DFT results

According to HSE06, monoclinic C10H17N3O4 (space group No. 4) has a calculated electronic band gap of 6.19 eV. At the r2SCAN+U level, cubic SrNi3Rh4O12 (space group No. 204) shows a calculated electronic band gap of 0.00 eV. According to HSE06, orthorhombic La3BiSe6 (space group No. 36) has a calculated electronic band gap of 2.03 eV. At the HSE06 level, GdInPo2 (space group R-3m) shows a calculated electronic band gap of 0.15 eV. At the HSE06 level, Mg2GeTe4 (space group Pnma) shows a calculated electronic band gap of 1.12 eV. At the r2SCAN+rVV10 level, Fr3KPo2 (space group P-4m2) shows a calculated electronic band gap of 1.24 eV. According to HSE06, monoclinic NaCaBeF5 (space group No. 15) has a calculated electronic band gap of 8.88 eV. According to HSE06, orthorhombic SrSi6N8 (space group No. 44) has a calculated electronic band gap of 4.46 eV. In the lab, SrSi6N8 (Imm2) shows a band gap of 3.6 eV (powder, diffuse reflectance edge). At the HSE06 level, Rb3Np2ZrSe6 (space group C2/m) shows a calculated electronic band gap of 0.27 eV. At the HSE06 level, BiSc2OsO8 (space group Cmmm) shows a calculated electronic band gap of 1.06 eV. According to r2SCAN, Pd5Ag2Au5 (space group C2/m) has a calculated electronic band gap of 0.00 eV. At the r2SCAN+U level, Cs2NaNiF6 (space group C2/m) shows a calculated electronic band gap of 1.03 eV.